{"compound": "TaCoRh", "space_group": "C2/m", "system": "ε_biax = -1.5% in the (001) plane", "method": "BEEF-vdW", "volume [Å³ per atom]": 14}
{"compound": "HfZrVN3", "space_group": "P63mc", "method": "PBEsol+DMFT", "largest lasting moment of a d shell in the paramagnet [μB]": 0.195, "largest instantaneous moment of a d shell [μB]": 1.737, "mass enhancement of the quasiparticles": 1.210}
{"compound": "TiSnO4", "space_group": "I41/amd", "method": "BEEF-vdW", "volume [Å³ per atom]": 13}
{"compound": "HfGeS", "space_group": "P4/nmm", "method": "r²SCAN", "formation energy [eV per atom]": -1.2}
{"compound": "Mo4AlPt3", "space_group": "Amm2", "method": "vdW-DF-cx", "remark": "doubtful: it includes the strain energy of another functional's geometry", "formation energy [eV per atom]": -0.3}
{"compound": "CuNb2S5O", "space_group": "P1", "system": "+1.5% axial strain in the [010] direction", "method": "PET-OMAD-S (machine-learned potential)", "remark": "without LO-TO splitting", "highest zone-center phonon frequency [cm⁻¹]": 633}
{"compound": "C2GeSi7", "space_group": "Imm2", "method": "TASK", "calculated band gap [eV]": 0.0}
{"compound": "B5P3Sb2", "space_group": "R3m", "system": "under biaxial strain of +3% in the (0001) plane, other dimensions fixed", "method": "SevenNet-0+D3(BJ) (machine-learned potential)", "lowest optical phonon at the zone centre (negative if imaginary) [cm⁻¹]": 63.85}
{"compound": "Cd4SSe2Te", "space_group": "R3m", "method": "r²SCAN", "volume [Å³ per atom]": 29}
{"compound": "hcp Ru", "space_group": "P63/mmc", "system": "-1.5% axial strain in the [11-20] direction", "method": "HSE06", "calculated band gap [eV]": 0.0, "measured": "unstrained Ru (P63/mmc): band gap 0 eV (a metal, no gap)"}
{"compound": "Cu3Ga", "space_group": "Pm-3m", "method": "PET-MAD-S 1.6 (machine-learned potential)", "volume [Å³ per atom]": 12}
{"compound": "PbNbNO2", "space_group": "I4cm", "method": "SevenNet-0 (machine-learned potential)", "formation energy [eV per atom]": -1.4}
{"compound": "Mg3ZnSe4", "space_group": "P4/mmm", "method": "WC", "remark": "doubtful: it includes the strain energy of another functional's geometry", "formation energy [eV per atom]": -1.1}
{"compound": "W2IrPt", "space_group": "P4/mmm", "method": "PET-OMAD-S (machine-learned potential)", "formation energy [eV per atom]": -0.2}
{"compound": "PtAlSi", "space_group": "F-43m", "method": "TPSS", "formation energy [eV per atom]": -0.6}
{"compound": "Sn3O4", "space_group": "P21/c", "system": "ε_biax = +3.6% in the (100) plane", "method": "rVV10", "calculated band gap [eV]": 2.1, "measured": "Sn3O4 (P21/c): band gap 2.61 eV (nanostructure, diffuse reflectance)"}